Computed values

PET-MAD-S 1.6 (machine-learned potential) predicts that tetragonal Cs₂CaI₄ (space group I4/mmm, No. 139) ((001)-plane biaxial strain: +1.6%, cell clamped out of plane) has an E_strained − E_unstrained of 2.352 meV atom⁻¹ and an average in-plane stress (tensile positive) of 0.434 GPa. HSE gives tetragonal MgScZr₂C (space group P4/mmm, No. 123) a DOS within ~0.2 eV of E_F of 0.354 states/eV per atom. GGA-PBEsol gives monoclinic AgPb₂Br₅ (space group C2/c, No. 15) (under 1 GPa pressure) a min. optical phonon freq. at Γ (imag. as negative) of 21.01 cm^-1, an ε_∞ (isotropic average) of 6.746 and a long-wavelength refractive index n_∞ averaged over polarisation directions of 2.597. TM gives hexagonal VZn₃ (space group P6₃/mmc, No. 194) a DOS within ~0.2 eV of E_F of 0.401 states/eV per atom, a spin polarization ratio near the Fermi energy of 1.15 % and a maximum local spin moment of 0.975 Bohr magnetons. r²SCAN gives palmierite-type Sr₃V₂O₈ ((101̄0)-plane biaxial strain: +3%, cell clamped out of plane) a min. optical phonon freq. at Γ (imag. as negative) of -79.61 cm^-1, an ε_∞ (isotropic average) of 3.481 and a long-wavelength refractive index n_∞ averaged over polarisation directions of 1.866. DFT-LDA predicts that rhombohedral Na₂MgHgF₆ (space group R3, No. 146) has a θ_D from elastic constants of 300.1 K. PET-OMat-S (machine-learned potential) predicts that tetragonal CaFe₂Si₂ (space group I4/mmm, No. 139) (uniaxial [100] strain of -2%) (remark: without LO-TO splitting) has a top zone-centre optical mode of 401 cm^-1. rev-vdW-DF2 gives Sn2PbGeSe8 (space group P2/m) (+4.5% shear strain between [100] and [010]) a DOS within ~0.4 eV of E_F of 0.552 states/eV per atom. HSE predicts that cubic Ta₆AlSi (space group Pm3̄, No. 200) has a DOS within ~0.2 eV of E_F of 1.066 states/eV per atom. EAM (force field) gives monoclinic Au₃Ag₂ (space group C2/m, No. 12) (biaxial ε_∥ = -2.4%, (001) plane) a volume of 16.6 Å³/atom. GGA-PBEsol gives SnGeS4 (space group I-4) (+4.5% biaxial strain in the (100) plane, other dimensions held) a calculated E_g of 1.99 eV. OFR2 predicts that Mn2Ge (space group P63/mmc) (-0.5% biaxial strain in the (0001) plane) has a magnetic moment per atom of 1.45 μB per atom. r2SCAN+rVV10 gives hexagonal BN (space group P6̄m2, No. 187) (under 4.5 GPa pressure) (remark: doubtful) a lattice thermal conductivity parallel to c (300 K) of 21.00 W m⁻¹ K⁻¹. When BN (P63/mmc) at ambient pressure is measured, the thermal conductivity is 4.8 W/(m K) (along c, 295 K, time-domain thermoreflectance). PBEsol+DMFT gives MnPtS4 (space group P-1) a largest persistent d-electron local moment in the paramagnet of 3.318 Bohr magnetons and a largest instantaneous d-shell moment m_inst of 3.534 Bohr magnetons. PET-OMat-S+D3(BJ) (machine-learned potential) predicts that trigonal LaYCu₂S₄ (space group P3̄m1, No. 164) (biaxial ε_∥ = +1.5%, (112̄0) plane) has an E_strained − E_unstrained of 4.063 meV atom⁻¹ and an average in-plane stress (tensile positive) of 1.634 GPa. r2SCAN+SOC gives tetragonal TaAl₂ (space group P4/mmm, No. 123) a volume of 21.1 Å³/atom. HSEsol gives orthorhombic ZnHg₃S₃Te (space group Pmn2₁, No. 31) a conduction-band effective mass of 0.07 m_e. MACE-MPA-0 (machine-learned potential) gives TbCo2B2 (space group I4/mmm) (remark: not the ground state) a min. optical phonon freq. at Γ (imag. as negative) of 140.4 cm^-1. r2SCAN+rVV10 predicts that rhombohedral CaMnF₆ (space group R3̄, No. 148) (biaxial ε_∥ = +1%, (0001) plane) (remark: doubtful: it relaxed to a cell whose proportions differ from the given one's by over 8%) has a magnetic moment per atom of 0.38 μB per atom. PET-OMat-S+D3(BJ) (machine-learned potential) predicts that orthorhombic KCd₂InSe₂S₂ (space group Fmm2, No. 42) has a min. optical phonon freq. at Γ (imag. as negative) of 41.52 cm^-1. HSE gives LaGaSe2 (space group P21) a heat of formation of -1.52 eV per atom. GGA-PBEsol predicts that orthorhombic Cd₂ZnTe₃ (space group Cmc2₁, No. 36) has a min. optical phonon freq. at Γ (imag. as negative) of 26.30 cm^-1. rev-vdW-DF2 predicts that hexagonal NbTiSi (space group P6̄2m, No. 189) has a DOS within ~0.2 eV of E_F of 0.867 states/eV per atom. GGA-PBEsol predicts that rhombohedral NaLiSn₂Cl₆ (space group R3, No. 146) has a c13 of 10.67 GPa, a c33 of 19.90 GPa, a c44 of 6.59 GPa, a Poisson's ratio ν_H in the Hill approximation of 0.361, an isotropic aggregate V_P of 2.711 km s⁻¹ and a transverse acoustic velocity v_T in polycrystalline form of 1.265 km s⁻¹.